First-principles data

HSE06 hybrid DFT run on Na₂CBr (Immm, orthorhombic) finished: calculated E_g (direct) = 4.84 eV
r2SCAN+rVV10 run on Ge₅Te₃ (C2/m, monoclinic) finished: magnetization M = 0.00 μB/atom
r2SCAN meta-GGA run on La₂MoO₅ (Pnma, orthorhombic) finished: density = 5.87 g cm⁻³, energy relative to competing phases = 109 meV atom⁻¹, E_coh = 6.54 eV per atom
r2SCAN meta-GGA run on Nb₆Mn₆BeSi₃As₂ (P2₁/m, monoclinic) finished: density = 7.36 g cm⁻³, energy relative to competing phases = 1 meV atom⁻¹, E_coh = 5.05 eV per atom, density of states at the Fermi energy = 0.35 per eV per atom
r2SCAN+U run on CuSiO₃ (P-1, triclinic) finished: formation energy per atom = -2.15 eV per atom
r2SCAN meta-GGA run on Mn3Zn2Ge5 (Amm2) finished: magnetization M = 0.10 μB/atom
r2SCAN meta-GGA run on ZrNiCu₂ (C2/m, monoclinic) finished: formation energy per atom = -0.21 eV per atom
r2SCAN meta-GGA run on Li₁₆CuTi₅Nb₂Si₈O₃₉(O₂) (P1, triclinic) finished: density = 3.26 g cm⁻³, energy relative to competing phases = 92 meV atom⁻¹, E_coh = 5.71 eV per atom
r2SCAN+DMFT at 600 K with a fixed double counting run on NaCaNi₂N₂ (P4₂/nnm, tetragonal), double counting: fixed, bands: r2scan, kelvin: 600 finished: magnetic-ion character at the poorer band edge in DMFT, set to 0 if gapless or if a wide band determines the gap = 0.00 %
r2SCAN meta-GGA run on NaHg6InSi4O4F24 (C2), (10-1) surface finished: E_surf = 0.40 J/m2
r2SCAN+U run on TiTcO₄ (P2₁2₁2, orthorhombic) (remark: not an altermagnet) finished: current spin polarization along the optimal direction = 0.00 %, largest altermagnetic band splitting = 0.00 eV, average altermagnetic spin splitting = 0.000 eV
r2SCAN+rVV10 run on Ti₂AsF (Pc, monoclinic) finished: density = 5.20 g cm⁻³, energy relative to competing phases = 78 meV atom⁻¹, E_coh = 5.28 eV per atom, density of states at the Fermi energy = 0.43 per eV per atom
PET-OMat, harmonic, on a structure that the potential relaxed and DFT didn't run on CoPtGa₂O₆ (Pnnm, orthorhombic) finished: minimum optical mode frequency at Γ from a machine-learning force field (MLFF, imaginary modes negative) = 76 1/cm, ML-potential frequency of the top Gamma-point phonon excluding the LO shift = 660 1/cm, lowest phonon frequency at cell-doubling wavevectors from a machine-learning potential (negative if imaginary) = 46 1/cm, most negative phonon frequency (MLIP, 0 if no imaginary modes) = 0 1/cm, maximum phonon frequency (machine-learning potential) = 676 1/cm, MLIP-predicted mean phonon wavenumber = 359 1/cm
r2SCAN+rVV10 run on NiHfSe4 (P2) finished: density = 7.09 g cm⁻³, energy relative to competing phases = 25 meV atom⁻¹, E_coh = 4.65 eV per atom
r2SCAN+U run on BaCuO₂ (I4₁/amd, tetragonal) finished: magnetization M = 0.00 μB/atom
r2SCAN+U run on MnFe3F10 (P2/c) finished: magnetization M = 0.00 μB/atom
r2SCAN meta-GGA run on Nb₁₀V₁₄GaSn₇H₂ (Pmmm, orthorhombic) finished: density = 7.69 g cm⁻³, energy relative to competing phases = 55 meV atom⁻¹, E_coh = 4.87 eV per atom, density of states at the Fermi energy = 0.70 per eV per atom
r2SCAN meta-GGA run on ZrOS (P213) finished: shear modulus μ = 58 GPa, Young's modulus E = 154 GPa
r2SCAN meta-GGA run on AgAlO₂ (P2/m, monoclinic) finished: density = 4.73 g cm⁻³, E_coh = 4.99 eV per atom
r2SCAN meta-GGA run on Cr2MnGe (P21/m) (remark: the magnetic order is undecided) finished: maximum local moment m_max = 3.70 μB, saturation magnetic polarisation J_s = 0.00 T, magnitude of the spin polarisation P at the Fermi energy = 0.00 %
r2SCAN+U run on Ni₂IrO₅ (C2/c, monoclinic) finished: mean atomic volume = 10.3 A^3/atom
r2SCAN meta-GGA run on BaMn₂N₂(112) surface (I4/mmm, tetragonal) finished: E_surf = 1.03 J/m2
r2SCAN+rVV10 run on MgMo₃Co₄Ge₄ (P-43m, cubic) finished: calculated VBM–CBM gap = 0.00 eV
r2SCAN+rVV10 run on Ti3Sb4 (C2/m) finished: formation energy per atom = -0.42 eV per atom
r2SCAN meta-GGA run on Fe5Co2Al7 (P2/m) finished: density = 5.70 g cm⁻³, energy relative to competing phases = 40 meV atom⁻¹, E_coh = 4.42 eV per atom, density of states at the Fermi energy = 0.21 per eV per atom
r2SCANh run on Sr₂₇Se₂₀S₆ (R-3m, rhombohedral) finished: mean atomic volume = 30.6 A^3/atom
r2SCAN meta-GGA run on RbNdTa₂O₆ (R-3m, rhombohedral) (remark: 4f moments left out) finished: magnetization M = 0.00 μB/atom
r2SCAN+U run on La8Ti5Tc3O28 (R-3m) finished: mean atomic volume = 13.1 A^3/atom
r2SCAN meta-GGA run on YIn3O3 (P3m1) finished: density = 6.38 g cm⁻³, energy relative to competing phases = 33 meV atom⁻¹, E_coh = 4.85 eV per atom, density of states at the Fermi energy = 0.12 per eV per atom
r2SCAN meta-GGA run on FeCo2Zn (Fm-3m), (210) surface finished: E_vac − E_F = 4.35 eV
r2SCAN meta-GGA run on Ti₃Pt₅ (Amm2, orthorhombic) finished: mean atomic volume = 15.3 A^3/atom [measured: Ti3Pt5 (Ibam): volume = 15.21 Å³/atom (diffraction)]
r2SCAN meta-GGA run on ordered Sc₀.₇₅Al₀.₂₅N (P6₃mc, hexagonal) finished: mean atomic volume = 11.4 A^3/atom